First-principles data

We ran GGA-PBEsol on trigonal CdSiCO in P3m1 and found that its N(E) within ~0.2 eV of E_F is 0.625 states/eV per atom and its average Fermi velocity is 3.081 10⁵ m/s.

When rhombohedral Ga2Se2Te in R-3m is calculated with vdW-DF, the N(E) within ~0.2 eV of E_F is 0.329 states/eV per atom.

We ran GGA-PBEsol on L10 NiFe in P4/mmm and found that its N(E) within ~0.2 eV of E_F is 0.642 states/eV per atom, its electron spin polarization in an energy window around E_F is -45.72 % and its largest atomic spin magnetic moment is 2.627 Bohr magnetons. When NiFe (alloy, Fm-3m) is measured, the ordered moment is 2.6 μB (for Fe, neutron diffuse scattering).

We ran GGA-PBE on monoclinic SnSi3C2Ge2 in Cm ((001) biaxial strain, ε_∥ = +1%, ε_⊥ = 0) and found that its N(E) within ~0.2 eV of E_F is 0.068 states/eV per atom, its energy relative to the unstrained structure is 2.226 meV atom⁻¹ and its mean biaxial stress (tension positive) is 2.198 GPa.

We ran vdW-DF2 on trigonal HfTiSSe3 in P3m1 and found that its N(E) within ~0.2 eV of E_F is 0.132 states/eV per atom.

When tetragonal Si3C2Ge in I-4m2 (-0.8% [110] uniaxial strain) is calculated with GGA-PBEsol, the N(E) within ~0.2 eV of E_F is 0.195 states/eV per atom.

We ran LDA on orthorhombic La2PdNiGa4 in Amm2 (+1% [010] uniaxial strain) and found that its N(E) within ~0.2 eV of E_F is 0.679 states/eV per atom.

We ran LAK on NbTaC2 in P4/mmm and found that its N(E) within ~0.2 eV of E_F is 0.322 states/eV per atom and its average Fermi velocity is 9.079 10⁵ m/s.

When cubic Lu3PbS4 in Pm-3m (lattice fixed to that of Lu3ScS4) is calculated with LDA, the N(E) within ~0.2 eV of E_F is 0.376 states/eV per atom.

We ran r²SCAN on hexagonal SnC6 in P6/mmm and found that its N(E) within ~0.2 eV of E_F is 0.236 states/eV per atom.

We ran r²SCAN on orthorhombic HfZrW2P4 in Pmm2 ((010)-plane biaxial strain: -2.25%) (remark: doubtful) and found that its N(E) within ~0.2 eV of E_F is 0.115 states/eV per atom.

When monoclinic FeCoPt2B4 in Pm is calculated with LDA (remark: doubtful: the average over energy may be far from the value at the Fermi level itself, and can even change the other way), the N(E) within ~0.2 eV of E_F is 0.236 states/eV per atom.

We ran revPBE on tetragonal RhCuAl4 in I422 (+3.6% [001] uniaxial strain) (remark: doubtful) and found that its N(E) within ~0.2 eV of E_F is 0.376 states/eV per atom.

When monoclinic Mo2Ni3Ag3 in Pm is calculated with GGA-PBEsol, the N(E) within ~0.2 eV of E_F is 0.841 states/eV per atom.

We ran GGA-PBE on orthorhombic La2Al3In in Pmm2 and found that its N(E) within ~0.2 eV of E_F is 0.518 states/eV per atom.

We ran r²SCAN on monoclinic PdNi3Ge2Si2 in Pm ((100)-plane biaxial strain: +0.8%) and found that its N(E) within ~0.2 eV of E_F is 0.267 states/eV per atom.

We ran GGA-PBE on orthorhombic RuNbO4 in Cmmm ((100)-plane biaxial strain: +2.4%) and found that its N(E) within ~0.2 eV of E_F is 0.621 states/eV per atom and its largest atomic spin magnetic moment is 0.001 Bohr magnetons.

When B2 WMo in Pm-3m is calculated with optB88-vdW, the N(E) within ~0.2 eV of E_F is 0.535 states/eV per atom.

We ran PBEsol+U on tetragonal Au2TiMoO6 in P4/mmm (lattice fixed to that of Ag2TiMoO6) (remark: doubtful) and found that its N(E) within ~0.2 eV of E_F is 0.222 states/eV per atom.

When hexagonal SiGa in P6_3mc is calculated with r²SCAN, the N(E) within ~0.2 eV of E_F is 0.383 states/eV per atom and the average Fermi velocity is 9.064 10⁵ m/s.

We ran GGA-PBE on trigonal Ga3N2As in P3m1 and found that its N(E) within ~0.2 eV of E_F is 0.128 states/eV per atom, its direction-averaged ω_p is 2.697 eV, its unscreened plasma energy in the basal plane is 3.062 eV, its intraband plasma frequency ω_p (E ∥ c) is 1.754 eV, its direction-averaged ρλ is 44.87 10⁻¹⁶ Ω m² and its in-plane ρλ product is 35.86 10⁻¹⁶ Ω m².

When tetragonal AuIn in P4/mmm is calculated with GGA-PBEsol, the N(E) within ~0.2 eV of E_F is 0.418 states/eV per atom.

When monoclinic ZrNb2CrN4 in Cm is calculated with GGA-PBE, the N(E) within ~0.2 eV of E_F is 0.385 states/eV per atom, the electron spin polarization in an energy window around E_F is -5.22 % and the largest atomic spin magnetic moment is 1.834 Bohr magnetons.

We ran rev-vdW-DF2 on hexagonal ReWSe2Te2 in P-6m2 and found that its N(E) within ~0.2 eV of E_F is 0.435 states/eV per atom.